First-principles data

## HfMoN2 (P4/mmm)
DFT (PBE) results
enthalpy of formation: -0.94 eV/atom

## CaMg2Cl6, atomically thin sheet
SevenNet-0 (machine-learned potential) results
enthalpy of formation: -2.11 eV/atom

## wurtzite SiC, initialized in the wurtzite phase
WC results
remark: doubtful: it includes the strain energy of another functional's geometry
enthalpy of formation: -0.28 eV/atom
experiment: SiC (F-43m): formation enthalpy = -0.379 eV per atom (give or take 0.033, at 298 K)

## NbOTe (Cmmm, #65)
r2SCAN meta-GGA results
remark: doubtful: it includes the strain energy of another functional's geometry
enthalpy of formation: -1.37 eV/atom

## Ga2PBr (P4/mmm, #123)
DFT (PBE) results
enthalpy of formation: 0.07 eV/atom

## Ge2ZrHfO6 (Pmm2)
DFT (PBEsol) results
enthalpy of formation: -2.38 eV/atom

## Pb3In2O6 (I4/mmm, #139)
AM05 results
remark: doubtful: it includes the strain energy of another functional's geometry
enthalpy of formation: -1.12 eV/atom

## Bi2Te3 (R-3m, #166)
PBE+D3 results
enthalpy of formation: -0.24 eV/atom
experiment: formation enthalpy = -77.4 kJ/mol (298 K)

## MgZnAsI (P3m1, #156)
PET-MAD-S 1.6+D3(BJ) (machine-learned potential) results
enthalpy of formation: -0.67 eV/atom

## Sn3In2O6 (I4/mmm, #139)
r2SCAN meta-GGA results
enthalpy of formation: -1.11 eV/atom

## NiRhCl6 (C2, #5)
PBE+D3(BJ) results
enthalpy of formation: -0.67 eV/atom

## ScPb2NbO6 (P4/mmm, #123)
DFT (PBE) results
remark: doubtful: it includes the strain energy of another functional's geometry
enthalpy of formation: -2.24 eV/atom

## Fe4Hf3Si6 (I4/mmm, #139)
DFT (PBE) results
enthalpy of formation: -0.57 eV/atom

## PbGe (P-3m1, #164)
DFT-LDA results
remark: doubtful: it includes the strain energy of another functional's geometry
enthalpy of formation: 0.26 eV/atom

## TaNS (P21/c)
DFT-LDA results
enthalpy of formation: -1.17 eV/atom

## Sb2MnO5 (Cmc21, #36)
PBE+U results
enthalpy of formation: -1.69 eV/atom